* orthorhombic ordered MgSe0.8S0.2 (Immm): HSE06 calculated least direct gap 2.71 eV
* orthorhombic barium copper telluride (BaCu2Te2) (Pnma): r2SCAN+rVV10 calculated least direct gap 0.74 eV
* monoclinic Mg2O(SO4) (C2/m): r2SCAN+rVV10 calculated least direct gap 5.24 eV
* HfSe2 (R-3m): HSE06 calculated least direct gap 2.21 eV, calculated band gap with spin-orbit coupling 0.95 eV; vs lab value: HfSe2 (1T, P-3m1): smallest direct gap = 2.02 eV (reflectivity); HfSe2 (CdI2-type layered hexagonal, P-3m1): band gap = 1.22 eV (single crystal, 300 K, optical absorption)
* alpha-Y2TiO5: HSE06 calculated least direct gap 5.39 eV, calculated band gap with spin-orbit coupling 5.25 eV, density 4.76 g/cm³, energy above competing phases -29 meV/atom
* Na2MgHfO4 (P2/m): r2SCAN calculated least direct gap 4.59 eV
* orthorhombic yttrium iridium oxide (Y2IrO6) (P212121): r2SCAN calculated least direct gap 0.97 eV
* orthorhombic potassium strontium cadmium antimonide (K2SrCdSb2) (Pmc21): HSE06 calculated least direct gap 0.87 eV, calculated band gap with spin-orbit coupling 0.68 eV
* tetragonal Ag2SeF6 (P42/mnm): HSE06 calculated least direct gap 4.56 eV, calculated band gap with spin-orbit coupling 4.22 eV, density 4.52 g/cm³, energy above competing phases 51 meV/atom
* Cd2SiO4 (Fddd): HSE06 calculated least direct gap 3.36 eV, calculated band gap with spin-orbit coupling 3.24 eV
* orthorhombic barium germanate (BaGeO3) (P212121): HSE06 calculated least direct gap 5.55 eV, calculated band gap with spin-orbit coupling 5.48 eV
* monoclinic potassium lithium cadmium oxide (KLiCdO2) (C2/m): HSE06 calculated least direct gap 2.80 eV, calculated band gap with spin-orbit coupling 2.80 eV
* Ho2O3 (P-3m1): HSE06 (remark: 4f levels left out) calculated least direct gap 5.94 eV; vs lab value: Ho2O3 (Ia-3): band gap = 5.42 eV
* BiScTe3 (P2/m): HSE06 calculated least direct gap 1.24 eV, calculated band gap with spin-orbit coupling 0.52 eV
* monoclinic strontium pyroborate (Sr2B2O5) (P21/c): HSE06 calculated least direct gap 6.09 eV, calculated band gap with spin-orbit coupling 6.09 eV
* orthorhombic Al2CTe (Pna21): HSE06 calculated least direct gap 2.24 eV, calculated band gap with spin-orbit coupling 2.12 eV